Computed values

* chalcopyrite TlCuS2 [I-42d]: r2SCANh ΔE$_{f}$ -0.34 eV per atom [experiment: formation enthalpy = -93.59 kJ/mol (298 K, EMF with Cu4RbCl3I2 solid electrolyte)]
* Ti$_{3}$Pd$_{4}$ [#139]: r2SCAN meta-GGA ΔE$_{f}$ -0.58 eV per atom
* Ta2BeB [P21/m]: r2SCAN meta-GGA ΔE$_{f}$ -0.64 eV per atom
* Ta [Im-3m]: r2SCAN meta-GGA ΔE$_{f}$ 0.00 eV per atom
* Cs3As2Cl9 [P-3m1]: r2SCAN+rVV10 ΔE$_{f}$ -1.61 eV per atom
* W$_{3}$Si$_{4}$ [#139]: r2SCAN+rVV10 ΔE$_{f}$ -0.29 eV per atom
* Ba4Pt [P2/m]: r2SCAN+rVV10 ΔE$_{f}$ -0.44 eV per atom
* CaMg$_{12}$Cd$_{3}$Te$_{16}$ [#217]: HSEsol ΔE$_{f}$ -0.95 eV per atom
* Ba$_{2}$Nb$_{2}$O$_{7}$ [#36]: HSE06 hybrid DFT ΔE$_{f}$ -3.00 eV per atom
* CuCd$_{2}$GaSeS$_{3}$ [#8]: r2SCAN meta-GGA ΔE$_{f}$ -0.71 eV per atom
* weberite Na$_{2}$NiCrF$_{7}$: HSE06 hybrid DFT ΔE$_{f}$ -2.87 eV per atom
* Ag$_{2}$SnSeS$_{2}$ [#44]: r2SCAN+rVV10 ΔE$_{f}$ -0.29 eV per atom
* iron(II) molybdate [P-1]: r2SCAN+rVV10 ΔE$_{f}$ -1.91 eV per atom [experiment: FeMoO4 (phase not stated): formation enthalpy = -257.5 kcal/mol (298 K)]
* La2SnTe [R-3m]: r2SCAN+rVV10 ΔE$_{f}$ -1.42 eV per atom
* CoIn$_{8}$Ga$_{7}$Sb$_{16}$ [#121]: r2SCAN+rVV10 ΔE$_{f}$ -0.14 eV per atom
* ordered Mg$_{0.5}$Hg$_{0.5}$Te [#115]: r2SCAN+rVV10 ΔE$_{f}$ -0.58 eV per atom